First-principles data

CaCo2B2 (I4/mmm)
functional: r²SCAN
density: 4.82 g/cm³
energy above competing phases: -15 meV/atom
cohesive energy: 5.13 eV/atom
states at Fermi level: 0.16 per eV per atom

Ag2ZnIn2S5 (Cm)
functional: r²SCAN
density: 4.75 g/cm³
energy above competing phases: 21 meV/atom
cohesive energy: 3.31 eV/atom

ZrFe2Si2 (Pbcm)
functional: r²SCAN
formation energy: -0.55 eV/atom

Lu7U2N10 (R-3m)
functional: r²SCAN
formation energy: -1.87 eV/atom

CrSBr (Pmmn)
functional: r²SCAN
largest atomic moment: 2.79 μB
magnetisation: 0.50 T
lead of parallel spins over the best other order: 0.0 meV per magnetic atom
experiment: ordered moment = 3.09 μB (for Cr, at 1.8 K, by neutron diffraction, on a powder), saturation moment per atom = 0.9167 μB (orthorhombic layered van der Waals, single crystal, in a saturating field, magnetization)

kesterite Cu2ZnGeS4
functional: HSEsol
calculated band gap: 2.04 eV
experiment: band gap = 2.11 eV (10 K, optical transmission)

RbAgS (Cmcm)
functional: PBE
net magnetic moment: 0.00 μB/atom

Sc2Ru (I4/mmm)
functional: PBE
formation energy: -0.47 eV/atom

CoO(OH) (Fdd2)
functional: r²SCAN
formation energy: -1.23 eV/atom

Au7Be (C2/m)
functional: r²SCAN
net magnetic moment: 0.00 μB/atom

Ta2ReB2 (P4/mbm)
functional: PBE
density: 15.70 g/cm³
energy above competing phases: -40 meV/atom
cohesive energy: 8.02 eV/atom
states at Fermi level: 0.33 per eV per atom

NaAgGa2O4 (I-4)
functional: r2SCANh
volume: 13.2 Å³/atom

Tm2Cu3Be (P63/mmc)
functional: r²SCAN
remark: 4f moments left out
net magnetic moment: 0.00 μB/atom

NbSiSeBr7 (C2)
functional: r2SCAN+rVV10
density: 4.11 g/cm³
energy above competing phases: 31 meV/atom
cohesive energy: 3.37 eV/atom

Y2CF2 (P-3m1)
functional: HSE06
calculated band gap: 1.94 eV

NaMnCrF6 (P321)
functional: r2SCAN+U
density: 3.60 g/cm³
energy above competing phases: -8 meV/atom
experiment: density = 3.52 g/cm³ (single crystal)